First-principles data

PBE+U gives CoF2NbO2 (C2/c) a highest spin moment of any atom of 2.220 μB.
DFT-PBEsol gives Au5Sn (R32) a density of electronic states g(E) within roughly 0.2 eV on either side of the Fermi level of 0.258 states/eV per atom.
PBE+D3(BJ) predicts that VWS2Se2 (P-6m2) has a density of electronic states g(E) within roughly 0.2 eV on either side of the Fermi level of 0.241 states/eV per atom, a spin polarisation in the vicinity of the Fermi level of -6.79 % and a highest spin moment of any atom of 0.784 μB.
DFT-PBE gives MoNbS4 (P-6m2) a density of electronic states g(E) within roughly 0.2 eV on either side of the Fermi level of 0.433 states/eV per atom.
DFT-PBEsol predicts that CHfTiW (P-6m2) has a density of electronic states g(E) within roughly 0.2 eV on either side of the Fermi level of 0.973 states/eV per atom.
AM05 predicts that zincblende cadmium telluride (+2.4% uniaxial strain along [001]) (remark: without LO-TO splitting) has a highest optical phonon frequency at Γ of 138 cm-1. Measurements on unstrained CdTe (F-43m) find a highest zone-centre phonon of 141 cm⁻¹ (Raman scattering).
PBE+D3(BJ) predicts that MoSe8Ta2W (P3m1) (-0.75% uniaxial strain along [11-20]) has an atomic volume of 20.4 A^3/atom.
DFT-PBEsol gives Sn2HfZrO6 (Fm-3m) a formation energy from the elements of -2.47 eV/atom.